HSE06 predicts that a neutral N vacancy (site 6 of 6) in GaAl5N6 in P3m1 (48-atom cell) (remark: doubtful) has a calculated largest gap near EF of 2.886 eV, a net spin magnetic moment per cell of 0.500 Bohr magnetons and a largest on-site spin moment of 0.039 Bohr magnetons.
HSE06+D3(BJ) predicts that a Se_S^× center (site 1 of 2) in TiSn4S2Se8 in P3m1 (60-atom supercell) (remark: doubtful: the cells may differ in a second way, such as a distortion that only some of them made, so their differences needn't come from the stated change) has a calculated largest gap near EF of 0.828 eV and a calculated E_LUMO − E_HOMO of 0.828 eV.
HSE06 gives Ga7AlAs8 in Fmm2 a calculated largest gap near EF of 1.543 eV and a calculated E_LUMO − E_HOMO of 1.543 eV.
HSE06 gives Mg4SeTe3 in R3m a calculated largest gap near EF of 2.796 eV and a calculated E_LUMO − E_HOMO of 2.796 eV.
HSE06 predicts that wurtzite boron phosphide has a calculated largest gap near EF of 1.721 eV and a calculated E_LUMO − E_HOMO of 1.721 eV. When BP (sphalerite) is measured, the band gap is 2.1 eV (298 K, approximate).
r²SCAN+SOC gives a Sn_Al center (site 3 of 4) in Al4NP3 in Cm (on 1 of 16 sublattice sites) a calculated largest gap near EF of 0.815 eV and a calculated E_LUMO − E_HOMO of 0.000 eV.
HSEsol gives BaLaAuTe3 in Cmcm a calculated largest gap near EF of 1.434 eV and a calculated E_LUMO − E_HOMO of 1.434 eV.
MVS gives a Si_Sn^× center (site 1 of 2) in Si3Ge2Sn in Pmm2 (24-atom supercell) a calculated largest gap near EF of 0.632 eV and a calculated E_LUMO − E_HOMO of 0.632 eV.
HSE06 predicts that CdZn3Se4 in Amm2 has a calculated largest gap near EF of 1.988 eV and a calculated E_LUMO − E_HOMO of 1.988 eV. Measurements on CdZn3Se4 (alloy, F-43m) find a band gap of 2.46 eV (film, 15 K, photoluminescence).
HSE06 gives a V_Cl^× center in RbBrCl2 in R-3m (48-atom supercell) a calculated largest gap near EF of 2.338 eV, a calculated E_LUMO − E_HOMO of 2.338 eV, a net spin magnetic moment per cell of 1 Bohr magnetons and a largest on-site spin moment of 0.437 Bohr magnetons.
HSE06 predicts that a Sb_Ge center in K3H2GeNO3 in P-1 (on 1 of 4 sublattice sites) has a calculated largest gap near EF of 1.924 eV, a calculated E_LUMO − E_HOMO of 1.697 eV, a net spin magnetic moment per cell of 1 Bohr magnetons and a largest on-site spin moment of 0.221 Bohr magnetons.
HSE06 gives a V_Zn^× center in Zn2Si3O8 in C2/m (26-atom supercell) (remark: doubtful) a calculated largest gap near EF of 3.754 eV and a net spin magnetic moment per cell of 2 Bohr magnetons.
HSE06 predicts that Ga substituting for In (next to 2 N and 2 P) in In3NP2 in I-4m2 (1 in 15) has a calculated largest gap near EF of 0.352 eV and a calculated E_LUMO − E_HOMO of 0.352 eV.
r²SCAN+D3(BJ)-ATM gives Cs2MoCl4Br2 in I4/mmm a calculated largest gap near EF of 0.540 eV and a calculated E_LUMO − E_HOMO of 0.162 eV.
HSE06 gives AlB2P2As in P21 a calculated largest gap near EF of 0.947 eV and a calculated E_LUMO − E_HOMO of 0.947 eV.
r2SCAN gives a Te_P center in chalcopyrite cadmium germanium phosphide in I-42d (on 1 of 16 sublattice sites) a calculated largest gap near EF of 1.014 eV and a calculated E_LUMO − E_HOMO of 0.000 eV. Experiment gives undoped CdGeP2 (chalcopyrite, I-42d) a band gap of 1.8 eV (298 K).
evGW0@r²SCAN gives an As_P^× center (site 6 of 6) in Ga7P6As in Cm (28-atom supercell) a calculated largest gap near EF of 1.956 eV and a calculated E_LUMO − E_HOMO of 1.956 eV.
r2SCAN predicts that a Gd_Cd center in wurtz-stannite Cu2CdSiS4 (on 1 of 4 sublattice sites) has a calculated largest gap near EF of 1.504 eV and a calculated E_LUMO − E_HOMO of 0.000 eV. Measurements on undoped Cu2CdSiS4 (wurtz-stannite, Pmn21) find a band gap of 2.45 eV (300 K, indirect).
HSE06 predicts that In6Ga2PtO8 in Fm-3m has a calculated largest gap near EF of 1.600 eV and a calculated E_LUMO − E_HOMO of 1.600 eV.
HSE06 gives P substituting for O (site 2 of 2) in SrZrO3 in Pnma (4.17% P) a calculated largest gap near EF of 1.665 eV, a calculated E_LUMO − E_HOMO of 1.626 eV, a net spin magnetic moment per cell of 1 Bohr magnetons and a largest on-site spin moment of 0.489 Bohr magnetons.
SCAN0 gives MgCd4Zn2Te7 in Imm2 a calculated largest gap near EF of 2.522 eV and a calculated E_LUMO − E_HOMO of 2.522 eV.
HSE06 gives a S_P center in Cd3PCl3 in Pm (on 1 of 4 sublattice sites) a calculated largest gap near EF of 2.011 eV and a calculated E_LUMO − E_HOMO of 0.000 eV. Experiment gives undoped Cd3PCl3 (phase not stated) an optical gap of 2.7 eV (UV-visible absorption).
HSE06 gives a Sn_P center (next to 4 Al) in In2Al3P3As2 in Cm (6.67% Sn substitution) a calculated largest gap near EF of 1.359 eV and a calculated E_LUMO − E_HOMO of 0.000 eV.
DD-r²SCANH predicts that a neutral As-on-Sb antisite in Ga4PAs2Sb in P-42m (32-atom cell) has a calculated largest gap near EF of 0.980 eV and a calculated E_LUMO − E_HOMO of 0.980 eV.